First-principles data

r2SCAN+rVV10 gives ScGeTe₃ [No. 11] an elastic constant C11 of 68.3 GPa, an elastic constant C12 of 29.4 GPa, an elastic constant C13 of 30.8 GPa, an elastic constant C22 of 62.4 GPa, an elastic constant C23 of 25.9 GPa and an elastic constant C33 of 50.2 GPa.
r2SCAN meta-GGA gives Y₂InC [No. 194] a L* of 73, an a* value of 0.00, a colour coordinate b* of 10 and a C* of 10.
r2SCAN meta-GGA predicts that Ba₂Ag₅Ge₃ [No. 115] has a λ_dip (reflectance) of 700 nm and a dip reflectance of 53 %.
r2SCAN meta-GGA predicts that Ba₃Bi₂ScO₉ [No. 164] has a Drude plasma frequency of 1.90 eV, a r.m.s. Fermi speed of 3.84 ×10⁵ m/s, a ρ0λ product of 58.6 ×10⁻¹⁶ Ω m², a minimum plasma energy ħω_p of 0.87 eV, a ħω_p (max) of 2.24 eV and a resistivity–mean free path product along the best axis of 44.6 ×10⁻¹⁶ Ω m².
r2SCAN+rVV10 predicts that PdBiSb [No. 216] has an electronic DOS at the Fermi energy of 0.27 per eV per atom.
r2SCAN meta-GGA predicts that Fe3Co4Al [P4/mmm] has a compression modulus of 203 GPa.
r2SCAN meta-GGA predicts that Zr₄IrCu₃ [No. 166] has a L* of 77, an a* value of 3, a colour coordinate b* of 10 and a C* of 10.
r2SCAN meta-GGA gives LaPt₂In₂ [No. 11] a Drude plasma frequency of 3.15 eV, a r.m.s. Fermi speed of 4.72 ×10⁵ m/s, a ρ0λ product of 25.2 ×10⁻¹⁶ Ω m², a minimum plasma energy ħω_p of 1.58 eV, a ħω_p (max) of 4.71 eV and a resistivity–mean free path product along the best axis of 11.9 ×10⁻¹⁶ Ω m².
r2SCAN meta-GGA predicts that Sr₂PbTiO₆ [No. 14] has an E(VB) − E(VB−1) of 0.00 eV.
r2SCAN meta-GGA gives UIr [No. 63] a maximum spin moment within an atomic sphere of 1.85 μ_B and an energy difference E_non-AM − EAM between the most stable non-altermagnetic and altermagnetic orders of -35 meV per magnetic atom. As measured, UIr (monoclinic, P21) has an ordered moment of 0.6 μB (for U).
r2SCAN meta-GGA predicts that BaSbF5 [Pbcm] has a me* of 0.76 mₑ.
r2SCAN meta-GGA predicts that Rh₂PdGa₃ [No. 123] has a ΔEf of -0.7 eV per atom.